Computed values

At the DFT-LDA level, WCr [P4/nmm] (remark: doubtful: it includes the strain energy of another functional's geometry) shows a formation energy per atom of 0.12 eV atom⁻¹. According to DFT (r2SCAN), the neutral point defect Pt_{Pd} (next to 2 Mg, 8 Pd and 2 Pt) in Mg2Pt3Pd8 [P-1] (26-atom simulation cell) has a DOS within ~0.4 eV of EF of 1.020 states/eV per atom. At the hybrid DFT (HSE06) level, the neutral point defect V_{Sn} in Zr5Zn2Sn [Fmmm] (32-atom simulation cell) shows a DOS within ~0.4 eV of EF of 1.000 states/eV per atom. According to DFT (r2SCAN), a (100) film of YRu2GeSi (about 8 Å thick, with Fe for the outermost Ru) has a net spin moment of 0.51 μB per atom. At the vdW-DF-cx level, a (100)-oriented surface of Ag3Zn4Al4 [P-1] (t_film = 14.1 Å) shows a vacuum work function of 4.14 eV. According to r2SCAN+D4, BaZnCl4 [Pbcn] has a calculated smallest valence-to-conduction band gap at the same k-point of 5.441 eV. According to hybrid DFT (HSE06), a (100)-oriented surface of AgSbS2 (silver antimony sulfide) [P2/c] (t_film = 9.8 Å) has a calculated smallest valence-to-conduction band gap at the same k-point of 1.788 eV. As measured, bulk AgSbS2 (miargyrite, monoclinic, Cc) has a band gap of 1.72 eV (powder, diffuse reflectance spectroscopy). At the DFT (r2SCAN) level, the point defect In_{Si} in Sc6SiS5 [C2/m] (substitution level 1/4) shows a ΔE_sub of 1.89 eV. According to r2SCAN+rVV10, a neutral Sr vacancy in BaSr2AlO [Pmmm] (30-atom cell, from the pure elements) has a formation energy of 1.37 eV. At the r2SCAN+D3(BJ) level, YNbSi [P4/nmm] shows a mean atomic volume of 20.5 Å³/atom. According to TPSSh, Rb2BaCd2Se4 [C2/m] has a calculated Eg of 2.15 eV. According to hybrid DFT (HSE06), HfZrNi3 [Cmc21] has a formation energy per atom of -0.32 eV atom⁻¹. At the DFT (r2SCAN) level, a (001)-oriented surface of ordered Hf0.5Zr0.5N [Pmmn] (t_film = 16.3 Å) shows an average distance from each atom to its closest neighbor of 2.251 Å, a z_max − z_min of the slab's atomic positions of 15.10 Å and a minimum interatomic distance of 2.205 Å. According to DFT (r2SCAN), the neutral point defect v_{W} (14-fold site) in Ta2VW3 [P4/mmm] (24-atom simulation cell) has a mean outward displacement of first-shell atoms from the defect site of -0.009 Å and a maximum host-atom displacement Δr_max of 0.040 Å. According to hybrid DFT (HSE06), a (100)-oriented surface of Be2Zn3SSe4 [I-4m2] (t_film = 3.8 Å) has a calculated smallest valence-to-conduction band gap at the same k-point of 3.554 eV. According to optPBE-vdW, a neutral Al-on-W antisite (14-fold site) in Nb5W4Al [P4/mmm] (40-atom cell) has a DOS within ~0.4 eV of EF of 0.682 states/eV per atom. At the hybrid DFT (HSE06) level, the point defect Mg_{Cu} (site 5 of 5) in Pt4NiCu11 [Fmmm] (substitution level 1/22) shows a ΔE_sub of -1.16 eV. At the hybrid DFT (HSE06) level, Na2LaSbTe3S [Pm] shows an incompressibility of 27 GPa. At the DFT (PBEsol) level, Nb2CoNi3 [P63/mmc] shows an elastic modulus C13 of 145.7 GPa, an elastic modulus C33 of 418.7 GPa, an elastic modulus C44 of 91.30 GPa, a largest atomic spin magnetic moment of 0.597 Bohr magnetons, an isotropic Poisson ratio (VRH) of 0.312 and a longitudinal sound speed in the polycrystalline material of 6.277 km/s. At the DFT (PBEsol) level, the neutral point defect In_{Au} (4-fold site) in Ca2Au3InAl4 [P-4m2] (30-atom simulation cell) shows a DOS within ~0.4 eV of EF of 0.406 states/eV per atom. According to WC, a (100)-oriented surface of La3Ni2N3P2 [I4/mmm] (t_film = 7.5 Å) (remark: doubtful: it includes the strain energy of another functional's geometry) has a surface formation energy of 1.68 J/m². According to DFT (PBEsol), the point defect Pb_{Si} (site 2 of 2) in CaZrMn4Si4 [P4/mmm] (substitution level 1/16) has a DOS within ~0.4 eV of EF of 0.609 states/eV per atom, a net spin magnetic moment per cell of 29.88 Bohr magnetons and a largest atomic spin magnetic moment of 1.964 Bohr magnetons. At the hybrid DFT (HSE06) level, the neutral point defect O_{i} in Ti2InS [R3m] (28-atom simulation cell) shows a DOS within ~0.4 eV of EF of 0.493 states/eV per atom. At the HLE17 level, a (10-10)-oriented surface of Cd2HgO3 [R-3m] (t_film = 3.9 Å) (remark: doubtful: the run may have ended in a false, metastable or unconverged electronic or spin state) shows a vacuum work function of 5.84 eV.